Computed values

When BaZn2AlSn (I4mm) is calculated with r2SCAN, the unit-cell parameter a is 4.638 Å and the lattice parameter c is 11.21 Å.
We ran HSE06 on a neutral In-on-Mg antisite defect (In_Mg) in MgInBi (F-43m) (24-atom host supercell, chemical potentials taken from the elemental phases) (remark: doubtful: it includes the strain energy of another functional's geometry) and found that its defect formation energy is 0.78 eV.
When a (10-10)-oriented surface of Ti2Al (P-62m) (13.0 Å thin film) is calculated with r2SCAN+D3(BJ)-ATM, the N(E) within ~0.2 eV of E_F is 0.647 states/eV per atom.
When a (11-20)-oriented surface of CaZnGe (P6_3/mmc) (8.5 Å thin film) is calculated with HSE06, the ionisation energy is 3.75 eV.
We ran PBEsol on a neutral Sr-on-K antisite defect (Sr_K) in K2SrNiN6O12 (Fm-3) (calculated in a cell of 44 atoms) (remark: doubtful) and found that its calculated widest gap in the density of states around E_F is 1.183 eV.
When Mo incorporated on the Ta sublattice (Mo_Ta) in Ta3Al2C (P4_132) (on 1 of 12 sublattice sites) is calculated with MS-B86bl (remark: doubtful), the ΔE_sub is 0.52 eV.
We ran HSE06 on InS (Pnnm) and found that its calculated widest gap in the density of states around E_F is 2.201 eV and its calculated gap between the highest occupied and lowest unoccupied levels is 2.201 eV. When InS (Pnnm) is measured, the band gap is 1.9 eV (single crystal, 300 K, optical measurements).
When a neutral vacant Ta site (Va_Ta) (site 1 of 3) in Ta6MoC7 (C2/m) (calculated in a cell of 42 atoms) is calculated with HSE06, the N(E) within ~0.4 eV of E_F is 0.230 states/eV per atom.
We ran MACE-MPA-0 (machine-learned potential) on In2GaTe3 (I4/mmm) and found that its volume per atom is 29.4 Å³ per atom.
When Ge substituting for N (4-fold site) in Mg3BN3 (P63/mmc) (1 in 18) is calculated with PBEsol, the total spin magnetic moment of the cell is 1.001 μB and the largest atomic spin magnetic moment is 0.276 μB.
We ran r2SCAN+D3(BJ)+SOC on Ge2SiC (Pm) and found that its N(E) within ~0.4 eV of E_F is 0.066 states/eV per atom.
We ran HSE06 on HgZnTe2 (Pna2_1) and found that its volume per atom is 32.0 Å³ per atom.
We ran HSE06 on a neutral O vacancy (next to 2 Fe and 1 Sc) in ScBiFe2O6 (Amm2) (30-atom cell) (remark: not the ground state) and found that its calculated widest gap in the density of states around E_F is 2.363 eV, its calculated gap between the highest occupied and lowest unoccupied levels is 2.363 eV, its total spin magnetic moment of the cell is 28 μB and its largest atomic spin magnetic moment is 3.956 μB.
We ran HSE06 on H incorporated on the O sublattice (H_O) in ZrPbO4 (C2/c) (on 1 of 16 sublattice sites) and found that its calculated widest gap in the density of states around E_F is 1.830 eV and its calculated gap between the highest occupied and lowest unoccupied levels is 0.000 eV.
When a thin (110)-oriented layer of SrTcO3 (thickness t ≈ 10 Å (ordered-cell indices)) is calculated with HSEsol, the calculated lowest direct band-gap energy E_dir is 1.828 eV.
We ran MS-B86bl on Pd3AuBi6Sb2 (R-3) (remark: doubtful: it includes the strain energy of another functional's geometry) and found that its formation energy from the elements is -0.22 eV/atom.
We ran PBEsol on a (100)-oriented surface of In2Ga2AlN5 (C2) (11.1 Å thin film) and found that its surface energy per unit area is 2.46 J/m2.
When a neutral Cl interstitial in MnCl4 (C2/c) (30-atom cell) is calculated with DD-RSH-CAM, the calculated widest gap in the density of states around E_F is 1.834 eV, the calculated gap between the highest occupied and lowest unoccupied levels is 1.834 eV, the total spin magnetic moment of the cell is 19 μB and the largest atomic spin magnetic moment is 3.964 μB.
When Sc5InAl2 (I4/mcm) is calculated with rev-vdW-DF2, the N(E) within ~0.4 eV of E_F is 1.111 states/eV per atom.
We ran PBEsol on AgAu5Cu10 (Immm) and found that its N(E) within ~0.4 eV of E_F is 0.275 states/eV per atom and its formation energy referenced to the Cmmm phases of Au3Cu5 and Ag3Cu5 is -8.673 meV/atom.
When a (11-20)-oriented surface of CsScGeBr6 (P312) (3.5 Å thin film) is calculated with PBEsol, the surface energy per unit area is 0.14 J/m2.
We ran HISS on a (101)-oriented surface of Cs2TeI4 (I4/mmm) (6.4 Å thin film) and found that its calculated lowest direct band-gap energy E_dir is 3.067 eV.
When a (110)-oriented surface of CdS (P4_2/mnm) (17.5 Å thin film) is calculated with rMGGAC, the calculated band gap is 0.00 eV. Experiment gives bulk CdS (P63mc) a band gap of 2.45 eV (298 K).
When Ge incorporated on the Si sublattice (Ge_Si) in CaRuPtSi2 (I-4m2) (on 1 of 10 sublattice sites) is calculated with PET-OMat-S (machine-learned potential), the ΔE_sub is 0.51 eV.
When a thin (0001)-oriented layer of V4Mo (film thickness ~9 Å, {111}-oriented with respect to the parent cubic axes) is calculated with LDA, the E_vac − E_F is 3.99 eV.
We ran HSE06 on a neutral vacant Cd site (Va_Cd) (site 2 of 2) in MgCd2Hg2S5 (Imm2) (calculated in a cell of 30 atoms) (remark: doubtful: the moment doesn't fit the electron count, so bands are partly filled on this k-mesh) and found that its calculated widest gap in the density of states around E_F is 1.444 eV, its calculated gap between the highest occupied and lowest unoccupied levels is 0.000 eV, its total spin magnetic moment of the cell is 1 μB and its largest atomic spin magnetic moment is 0.285 μB.
We ran r2SCAN+rVV10 on a (11-20)-oriented surface of Ca2Cu2AsSb (P-6m2) (6.4 Å thin film) and found that its calculated lowest direct band-gap energy E_dir is 0.585 eV.
We ran SevenNet-0 (machine-learned potential) on V3Cr2 (I4/mmm) and found that its formation energy from the elements is -0.11 eV/atom.
We ran HISS+SOC on a (10-11)-oriented surface of WB2 (R-3m) (12.3 Å thin film) and found that its N(E) within ~0.2 eV of E_F is 0.196 states/eV per atom.
We ran r2SCAN+rVV10 on Re at a substitutional site (Re_Ag) in Ag (Fm-3m) (on 1 of 27 sublattice sites) (remark: doubtful) and found that its N(E) within ~0.4 eV of E_F is 0.317 states/eV per atom, its total spin magnetic moment of the cell is 2.497 μB and its largest atomic spin magnetic moment is 2.130 μB.
We ran rev-vdW-DF2 on a neutral vacant Zr site (Va_Zr) in ZrPd2Sb (P6_3/mmc) (calculated in a cell of 32 atoms) and found that its N(E) within ~0.4 eV of E_F is 0.589 states/eV per atom.
When N incorporated on the O sublattice (N_O) (next to 1 Nb and 2 Ru) in RuNbO4 (P-42_1m) (on 1 of 16 sublattice sites) is calculated with r2SCAN, the unit-cell parameter a is 4.785 Å, the lattice parameter c is 5.820 Å, the ⟨d_NN⟩ (dopant site, 3-fold coordination) is 1.923 Å and the relative change in volume per atom is 0.322 %.